crystal & space group & case & expt. & functional & remark & result \\
\hline
tetragonal Ag₅BrI₄ & I4/mmm & - & - & hybrid DFT (HSE06) & - & theoretical bandgap 1.9 eV \\
tetragonal AlGa₃P₄ & P-4m2 & ε_biax = -1.5% in the (001) plane & - & hybrid DFT (HSE06) & - & theoretical min. direct gap 2.357 eV \\
tetragonal CuIrLaP₂ & I-4m2 & - & - & DFT-PBEsol & - & ρ 9.316 g/cm^3; mean nearest-neighbour distance 2.531 Å; unit cell dimension a 4.025 Å; c-axis lattice parameter 10.04 Å; average Cu-site bond length (4 nearest neighbors) 2.389 Å \\
tetragonal Cd₂GeSiSr₂ & P4mm & - & - & WC & - & V/N 25 Å^3/atom \\
hexagonal CsNa₂ & P6₃/mmc & - & a = 7.861, c = 13.062 Å (hexagonal Laves-type, 223 K) & DFT-PBEsol & - & ρ 1.836 g/cm^3; mean nearest-neighbour distance 4.048 Å; unit cell dimension a 7.670 Å; c-axis lattice parameter 12.70 Å; average Cs-site bond length (16 nearest neighbors) 4.570 Å \\
tetragonal MgSc₂Se₄ & I-42m & - & - & DFT (LDA) & - & ε_s 9 \\
Al3BAs4 & R3m & - & - & DFT (r2SCAN) & - & unit cell dimension a 3.869 Å; c-axis lattice parameter 38.29 Å; ρ 3.928 g/cm^3; mean nearest-neighbour distance 2.314 Å \\
cubic RhScZn₄ & F-43m & uniaxially strained by +2.4% along [001], zero transverse strain & - & sX-LDA & - & theoretical bandgap 0.2 eV \\
tetragonal Mg₅PdZn & P4/mmm & - & - & DFT (r2SCAN) & - & E_f -0.2 eV/atom \\
orthorhombic Co₂MoW₃ & Fmm2 & - & - & DFT-PBEsol & without LO-TO splitting & maximum zone-center phonon frequency (no LO-TO splitting) 354 cm-1 \\
Cd4HgTe5 & R3m & - & - & Stillinger-Weber (force field) & - & bulk modulus B_0 43 GPa \\
Al4Sb3As & R-3m & - & - & DFT (LDA) & - & electronic density of states near the Fermi level (within about 0.2 eV) 0.442 states/eV per atom \\
orthorhombic Al₃GaP₃Sb & Amm2 & - & - & PET-OMat-S (machine-learned potential) & - & V/N 23 Å^3/atom \\
orthorhombic CN₄Si₂ & Aea2 & -1.2% [100] uniaxial strain & - & HISS & - & theoretical bandgap 6.5 eV \\
Li2NbSbO6 & R-3 & - & - & hybrid DFT (HSE06) & - & theoretical bandgap 4.5 eV \\
tetragonal CuRh₄ & I4/m & - & - & DFT-PBEsol & - & electronic density of states near the Fermi level (within about 0.4 eV) 1.281 states/eV per atom \\
HfMoGa & P4/nmm & - & - & DFT (LDA) & - & theoretical bandgap 0.0 eV \\
tetragonal NiRh₄ & I4/m & 5 GPa & - & DFT (r2SCAN) & without LO-TO splitting & maximum zone-center phonon frequency (no LO-TO splitting) 242 cm-1 \\
4H-Ag & - & +2.4% [11-20] uniaxial strain & - & EAM (force field) & without LO-TO splitting & maximum zone-center phonon frequency (no LO-TO splitting) 171 cm-1 \\
cubic NTaZr₃ & Pm-3m & at the lattice parameters of Ti₃TaN & - & HISS+SOC & - & theoretical bandgap 0.0 eV \\
InO₄V-III & - & - & volume = 13.53 Å³/atom (diffraction) & DFT (r2SCAN) & - & V/N 14 Å^3/atom \\
ScGaAlN3 & P3m1 & - & - & PET-MAD-S 1.6 (machine-learned potential) & - & second-order elastic constant C44 125.4 GPa; Hill-averaged Poisson ratio 0.239; longitudinal sound velocity v_l (polycrystalline) 9.086 km s⁻¹; aggregate shear-wave velocity V_S 5.323 km s⁻¹; Debye temperature from elastic wave velocities 826.0 K \\
trigonal AgCuPt & P3m1 & - & - & hybrid DFT (HSE06) & - & V/N 15 Å^3/atom \\
triclinic CdMg₄Se₆Zn & P1 & - & - & hybrid DFT (HSE06) & - & theoretical bandgap 3.0 eV \\